crystal & symmetry & system & measured & method & remark & result \\
\hline
Hf2SSe3 & Fmm2 & - & Hf2SSe3 (alloy, P-3m1): band gap 1.35 eV (300 K, optical absorption edge) & r²SCAN+rVV10 & - & calculated energy band gap 0.00 eV \\
CuCoO$_{4}$ & Cmmm & - & - & PBEsol+SOC & - & density of electronic states g(E) within roughly 0.2 eV on either side of the Fermi level 0.737 states/eV per atom; highest spin moment of any atom 0.923 Bohr magnetons; magnitude of the largest atomic orbital magnetic moment 0.030 Bohr magnetons \\
Al$_{3}$NiPt$_{2}$ & P$\bar{4}$m2 & under 16 GPa & - & GGA-PBEsol & - & calculated energy band gap 0.00 eV \\
ScYO$_{4}$ & Cm & under biaxial strain of -0.5% in the (001) plane & - & GGA-PBEsol & doubtful & electron effective mass m* 1.10 m_0 \\
MgYCu2 & P63/mmc & at 10 GPa & - & HSE & - & density of electronic states g(E) within roughly 0.2 eV on either side of the Fermi level 0.539 states/eV per atom \\
Ga$_{2}$SiO$_{5}$ & Pnma & - & - & r²SCAN & - & ΔH$_{f}$ -2.45 eV atom⁻¹ \\
ordered Hf$_{0.5}$Zr$_{0.5}$O$_{2}$ & P$\bar{4}$m2 & +2.4% (001) biaxial strain, out-of-plane dimension fixed & - & GGA-PBEsol & - & mean nearest-neighbor separation 2.087 Å; min. Zr–1NN distance 2.092 Å; longest Zr bond length in the first coordination shell 2.092 Å \\
C$_{30}$H$_{36}$Br$_{2}$N$_{2}$O$_{4}$ & P$\bar{1}$ & - & - & rVV10 & doubtful & electron effective mass m* 3.77 m_0 \\
strontium iron tungstate & Fm$\bar{3}$m & FM spin arrangement & - & HSE12s & doubtful: the run may have ended in a false, metastable or unconverged electronic or spin state & magnetic moment 0.00 μB/atom \\
CoRu$_{6}$Mo & Cmm2 & uniaxial [010] strain of +1.6% & - & MACE-MPA-0 (machine-learned potential) & - & volume per atom 13.9 Å3/atom \\
La2CuAu3Sb4 & P-4m2 & - & - & PET-MAD-S 1.6 (machine-learned potential) & without LO-TO splitting & highest optical phonon frequency at Γ 192 cm⁻¹ \\
As2 Br2 Mo1 W1 & P3m1, trigonal & biaxially strained by -1% in the (0001) plane & - & r²SCAN+D3(BJ) & - & orientationally averaged effective hole mass (harmonic average) 2.053 m_0 \\
GaBN$_{2}$ & P3m1 & under biaxial strain of +1% in the (0001) plane & - & DFT-LDA & - & orientationally averaged effective hole mass (harmonic average) 0.720 m_0; strain-induced change in total energy 2.916 meV atom⁻¹; mean in-plane stress (negative in compression) 5.422 GPa \\
PdSrF$_{6}$ & R$\bar{3}$m & - & - & N12 & doubtful & orientationally averaged effective hole mass (harmonic average) 4.839 m_0 \\
Al$_{2}$InVBa$_{2}$S$_{8}$ & P$\bar{4}$2m & in the Sr$_{2}$VInAl$_{2}$S$_{8}$ lattice & - & B1WC & - & magnetic moment 0.14 μB/atom \\
NiPt$_{2}$Ta & I4/mmm & - & - & EAM (force field) & doubtful: it relaxed to a cell whose proportions differ from the given one's by over 8% & bulk modulus B$_{0}$ 213 GPa \\
Cd$_{2}$Zn$_{4}$NiRe & P4/mmm & - & - & GGA-PBEsol & - & volume per atom 14.6 Å3/atom \\
CdPb$_{3}$Se$_{4}$ & P4/mmm & - & - & GGA-PBEsol & - & ΔH$_{f}$ -0.49 eV atom⁻¹ \\
FePd & Pm$\bar{3}$m & in the CoFe lattice & - & GGA-PBEsol & - & calculated energy band gap 0.00 eV \\
orthorhombic perovskite SRO & - & - & volume 12.08 Å³/atom (diffraction) & GGA-PBEsol & - & volume per atom 11.9 Å3/atom \\
ZnRh$_{5}$Ni$_{4}$ & P4/mmm & - & - & r²SCAN & - & calculated density 10.84 g/cm3; mean nearest-neighbor separation 2.524 Å; a-axis length 3.011 Å; c-axis lattice parameter 13.77 Å; mean distance between the nickel site and the 8 closest atoms 2.521 Å \\
Zn$_{4}$AuAgCu$_{6}$ & I4/mmm & - & - & PET-OMat-S (machine-learned potential) & - & bulk modulus B$_{0}$ 118 GPa \\
Pt$_{2}$Ti$_{2}$Se$_{7}$Te & P3m1 & - & - & HSE & - & calculated energy band gap 0.00 eV \\
Ti$_{3}$HfC$_{2}$N$_{2}$ & Pmmm & under biaxial strain of -0.5% in the (001) plane & - & r²SCAN & - & density of electronic states g(E) within roughly 0.2 eV on either side of the Fermi level 0.268 states/eV per atom; strain-induced change in total energy 1.050 meV atom⁻¹; mean in-plane stress (negative in compression) -3.098 GPa \\